GAM predicts that the (11-20) surface of trigonal Ca2SrTe3 in P-3m1 (13.6 Å thin film) has an electron affinity of 2.68 eV.
HSEsol gives the (110) surface of orthorhombic GaMnB in Cmmm (11.1 Å thin film) a net moment of 0.87 μB per atom.
DFT-r2SCAN predicts that the (100) surface of tetragonal RhCaSb2 in P4/nmm (10.8 Å thin film) (remark: doubtful) has a density of states within about 0.2 eV of the Fermi level of 0.453 states/eV per atom.
DFT-PBEsol predicts that a neutral missing Zn atom in hexagonal Zn6Zr2Ca in P6/mmm (periodic cell with 27 atoms) has a density of states within about 0.4 eV of the Fermi level of 0.680 states/eV per atom.
DFT-HSE06 gives the (11-20) surface of trigonal Zn2MgP2 in P-3m1 (7.8 Å thin film) a calculated band gap of 1.63 eV.
DFT-HSE06 gives the (110) surface of tetragonal Ga4NiTi5 in P4/mmm (7.8 Å thin film) (remark: doubtful: it includes the strain energy of another functional's geometry) a surface energy of 1.75 J/m².
DFT-r2SCAN gives a neutral Al vacancy (14-fold site) in RhPt4Al5 in P4/m (30-atom cell) a mean outward shift of the defect site's first shell of neighbours of -0.018 Å and a largest shift of a host atom of 0.117 Å.
r2SCAN+D3(BJ) gives In on the Sn site in rhombohedral SnGa2I6 in R3 (1/4 substitution) a net spin moment of the cell of 1 μB and a largest spin moment on one atom of 0.332 μB.
DFT-r2SCAN predicts that the (11-20) surface of CuSiAsS in R3m (5.6 Å film) has a surface energy of 0.67 J/m².
TPSSh gives V substituting for Si in 3C-SiC in F-43m (3.7% V) a calculated widest gap near the Fermi level of 1.499 eV, a calculated gap between filled and empty levels of 0.000 eV, a net spin moment of the cell of 1 μB and a largest spin moment on one atom of 0.703 μB. Experimentally, undoped SiC (F-43m) has a band gap of 2.3 eV.
DFT-HSE06 predicts that Ga substituting for Zn (site 2 of 2) in MnZn3Te4 in P-42m (1 in 12) (remark: doubtful) has a net spin moment of the cell of 0.500 μB and a largest spin moment on one atom of 4.419 μB.
DFT-PBEsol gives the (010) surface of orthorhombic plutonium in Fddd (4.1 Å thin film) a density of states within about 0.2 eV of the Fermi level of 3.698 states/eV per atom.
DFT-r2SCAN gives O on the N site in a sheet of AlB2N3 (16.7% O substitution) a net spin moment of the cell of 1 μB and a largest spin moment on one atom of 0.119 μB.
DFT-HSE06 predicts that the (110) surface of tetragonal CrNbN in P4/nmm (6.4 Å thin film) (remark: doubtful: it includes the strain energy of another functional's geometry) has a surface energy of 2.40 J/m².
MACE-MPA-0 (machine-learned potential) predicts that the (110) surface of Y3Cu2 in Cmmm (8.5 Å film) has a surface energy of 0.99 J/m².
rev-vdW-DF2 predicts that Sn on the Al site (next to 6 Rh and 2 Ru) in orthorhombic Al6Rh5Ru in Immm (1/12 substitution) (remark: doubtful) has a density of states within about 0.4 eV of the Fermi level of 0.276 states/eV per atom.
sX-LDA gives the (100) surface of orthorhombic ZnSrBaP2 in Cmc2_1 (4.2 Å thin film) an electron affinity of 1.64 eV.
WC gives Zn on the Al site (site 1 of 2) in trigonal AlCu5 in P3m1 (25% Zn substitution) a density of states within about 0.4 eV of the Fermi level of 0.309 states/eV per atom.
DFT-r2SCAN gives neutral Ni on the P site in tetragonal Ni4YbP2 in P4_2/mnm (periodic cell with 28 atoms) a mean outward shift of the defect site's first shell of neighbours of 0.076 Å and a largest shift of a host atom of 0.087 Å.
r2SCAN+D3(BJ) gives γ-magnesium orthogermanate an energy of formation of -2.67 eV per atom.
DFT-r2SCAN predicts that a neutral missing Se atom in orthorhombic SnZrS3Se in Imm2 (24 atoms per supercell, pure elements as reference) has a defect formation energy of 1.98 eV.
DFT (LDA) predicts that a neutral missing Se atom in hexagonal Sc2SeS in P6_3/mmc (periodic cell with 32 atoms) (remark: doubtful: the average over energy may be far from the value at the Fermi level itself, and can even change the other way) has a density of states within about 0.4 eV of the Fermi level of 0.457 states/eV per atom.
PBEsol+D3(BJ) predicts that the (100) surface of Al5AsSb4 in Imm2 (8.6 Å film) has an electron affinity of 4.04 eV.
PET-MAD-S 1.6 (machine-learned potential) gives a neutral missing Mg atom in tetragonal Ir2Mg2Si in P4/mbm (40 atoms per supercell, pure elements as reference) a defect formation energy of 1.99 eV.